DFT results

According to PET-OMat-S (machine-learned potential), W2GeSi3 [Amm2] has a min. optical phonon freq. at Γ (imag. as negative) of 137.0 cm⁻¹.
According to HSE06 hybrid DFT, a 4H-germanium(10-10) slab (10.4 Å film, hydrogen-capped) has a computed VBM–CBM gap of 1.39 eV.
At the WC level, a cesium strontium bromide(001) slab [No. 62] (4.0 Å film) shows an electron affinity (EA) of 1.40 eV.
According to DFT (PBE), the (100) surface of KLaPdO3 [C2/m] (6.5 Å film) has an electron affinity (EA) of 2.53 eV.
According to PET-OMAD-S+D3(BJ) (machine-learned potential), InGa2Al2Sb5 [No. 44] has an average volume per atom of 28.9 Å³/atom.
At the DFT (PBEsol) level, the (010) surface of MoGe2 [Pnma] (7.0 Å film) shows a density of states N(E) averaged over approximately EF ± 0.2 eV of 0.471 states/eV per atom.
At the DFT (PBEsol) level, a CrMnTe2(10-10) slab [No. 164] (14.2 Å film) shows a surface energy per unit area of 0.61 J m-2.
According to r2SCAN+rVV10, a (110) film of PbSnTe2 (about 10 Å thick ({100} on the underlying cubic axes), with Pt for the outermost Sn) has an electron work function of 4.78 eV.
According to MACE-MPA-0 (machine-learned potential), AlGaP2 [P-4m2] has an average volume per atom of 20.8 Å³/atom.
According to GFN1-xTB (tight binding), CSi3 [No. 12] has an average volume per atom of 16.9 Å³/atom.
At the DFT (PBEsol) level, a RhCo2(010) slab [No. 71] (3.6 Å film) shows a density of states N(E) averaged over approximately EF ± 0.2 eV of 1.538 states/eV per atom, a spin polarisation in the vicinity of the Fermi level of -58.95 % and a maximum local spin moment of 1.934 Bohr magnetons.
At the r2SCAN meta-GGA level, a RuCoSi2(001) slab [No. 4] (13.7 Å film) (remark: doubtful: it includes the strain energy of another functional's geometry) shows a surface energy per unit area of 2.16 J m-2.
At the HSE06 hybrid DFT level, a MgPb4SnS6(110) slab [No. 10] (7.2 Å film) shows a computed VBM–CBM gap of 2.01 eV.
According to MACE-MPA-0 (machine-learned potential), As incorporated on the O sublattice (AsO) (site 3 of 8) in silica [No. 1] (1 in 16) has a substitutional energy of 6.35 eV.
At the EAM (force field) level, Pd2Cu3 [No. 166] shows an isotropic shear modulus μ (Hill approximation) of 37.36 GPa, a polycrystalline Young's modulus (Hill) of 103.6 GPa, an elastic constant C11 of 212.2 GPa, an elastic constant C12 of 122.6 GPa, an elastic constant C13 of 111.2 GPa and an elastic constant C33 of 252.3 GPa.
At the DFT (PBEsol) level, the (11-20) surface of PtTe2 [P-3m1] (8.1 Å film) shows an electron work function of 4.88 eV. Measurements on PtTe2 (1T, P-3m1) find a work function of 4.65 eV (single crystal, (001) face, ultraviolet photoelectron spectroscopy).